LaTaO$_4$ (lanthanum tantalate) (#115) (on the lattice of YTaO4) was studied in HSE06@PBE, where its calculated electronic band gap equals 3.59 eV. Within PBE+D3(BJ), Y$_2$S$_2$Se (#164) is found to have an orientationally averaged effective hole mass (harmonic average) of 1.360 m_0. Within PBEsol, CoNi$_3$Si$_4$ (cobalt nickel silicide) (#6) (+3% biaxial strain in the (010) plane, other dimensions held) is found to have a mean distance to the closest neighbouring atom of 2.295 Å, a shortest Co–X distance (X in the first shell) of 2.280 Å and a maximum first-shell bond length around cobalt of 2.387 Å. Experiment gives GaSe (P63mc) a band gap of 3.0 eV (film, 2 layers, 77 K, scanning tunnelling spectroscopy). Within PBE0@PBE, delta-gallium selenide (#186) (+1.5% biaxial strain in the (0001) plane) is found to have a calculated electronic band gap of 1.75 eV. Experiment gives unstrained NbCo2 (Fd-3m) a volume of 12.95 Å³/atom (diffraction). NbCo$_2$ intermetallic (#227) (-1% biaxial strain in the (111) plane) was studied in PET-OMat-S (machine-learned potential), where its mean atomic volume equals 12.5 A^3/atom. GaAlSb2 (P-4m2) (+3% uniaxial strain along [110]) was studied in TPSS, where its mean atomic volume equals 30.0 A^3/atom. A sheet of MnBi2S4 (+1% biaxial strain in its plane) was studied in PBEsol, where its conduction band minimum below the vacuum level equals 4.81 eV. As measured, ZrS2 (P-3m1) has a band gap of 1.82 eV. Within PBE+D3(BJ), ZrS$_2$ (zirconium disulfide) (#14) is found to have a calculated electronic band gap of 0.61 eV. As measured, W (Im-3m) has a volume of 15.85 Å³/atom (298 K, diffraction). Within PET-OMat-S (machine-learned potential), W (tungsten) (#194) is found to have a mean atomic volume of 16.6 A^3/atom. ordered Ge$_{2.5}$Si$_{0.5}$C (#160) (+2% biaxial strain in the (0001) plane, other dimensions held) was studied in PBEsol, where its calculated electronic band gap equals 0.00 eV. HfSi5Ge6 (C2) was studied in PBEsol (remark: doubtful: the gap is so narrow that the bands may be inverted), where its orientationally averaged effective hole mass (harmonic average) equals 0.479 m_0. Within PBEsol, Ag$_4$VO$_4$ (silver vanadium oxide) (#82) (+0.5% biaxial strain in the (100) plane) (remark: doubtful) is found to have a density of electronic states g(E) within roughly 0.2 eV on either side of the Fermi level of 0.226 states/eV per atom. Experiment gives Ru (P63/mmc) a volume of 13.57 Å³/atom (diffraction). hcp ruthenium (#194) was studied in vdW-DF-cx, where its mean atomic volume equals 13.5 A^3/atom. SrAu$_2$ intermetallic (#191) (-1% biaxial strain in the (0001) plane) was studied in r2SCAN, where its min. optical phonon freq. at Γ (imag. as negative) equals 46.40 cm-1. Within PBEsol, Au$_6$CdZrSe$_6$ (gold cadmium zirconium selenide) (#146) (at 4 GPa) is found to have a mean atomic volume of 20.7 A^3/atom. ordered AlAs$_{0.5}$Sb$_{0.5}$ (#115) was studied in LAK, where its mean atomic volume equals 27.0 A^3/atom. Within PBEsol, VWMo$_2$Si$_8$ (vanadium tungsten molybdenum silicide) (#119) is found to have a calculated electronic band gap of 0.00 eV. In$_3$PAsSb (#8) (-2.4% biaxial strain in the (001) plane) was studied in PBE, where its maximum first-shell bond length around phosphorus equals 2.612 Å and its out-of-plane strain normal to (001) equals 2.136 %. Within PBE, ordered Cs$_{0.5}$Rb$_{0.5}$ (#123) (-3.6% biaxial strain in the (001) plane, other dimensions held) is found to have a mean distance to the closest neighbouring atom of 4.999 Å and a shortest Cs–X distance (X in the first shell) of 4.999 Å. Al$_2$Ga$_2$SiO$_8$ (#8) (+1.5% biaxial strain in the (001) plane) was studied in r2SCAN, where its lattice parameter a equals 12.24 Å, its lattice parameter b equals 2.945 Å, its lattice parameter c equals 9.165 Å, its mass density equals 4.368 g cm⁻³, its mean distance to the closest neighbouring atom equals 1.799 Å and its shortest Ga–X distance (X in the first shell) equals 1.821 Å. TiMo intermetallic (#221) was studied in PBEsol, where its heat of formation equals -0.05 eV/atom. When W0.50Ta0.50Se2 (alloy, CdCl2 type, R-3m) is measured, the density is 8.999 g/cm³ (powder, X-ray density). Within rev-vdW-DF2, TaWSe$_4$ (tantalum tungsten selenide) (#10) is found to have a mass density of 8.911 g cm⁻³, a mean distance to the closest neighbouring atom of 2.574 Å, a lattice parameter a of 5.856 Å, a lattice parameter b of 3.391 Å, a lattice parameter c of 6.388 Å and a lattice angle β of the conventional cell of 90.27 °. Within PET-MAD-S 1.6 (machine-learned potential), a nanosheet of C (carbon) (+3% uniaxial strain along a shortest lattice vector, other dimensions held) is found to have a min. optical phonon freq. at Γ (imag. as negative) of 816.9 cm-1. Experimentally, BaZrS3 (Pnma) has a band gap of 1.78 eV (powder, diffuse reflectance). BaZrS$_3$ (barium zirconium sulfide) (#194) was studied in HSE06+D3(BJ), where its calculated lowest direct bandgap equals 0.682 eV.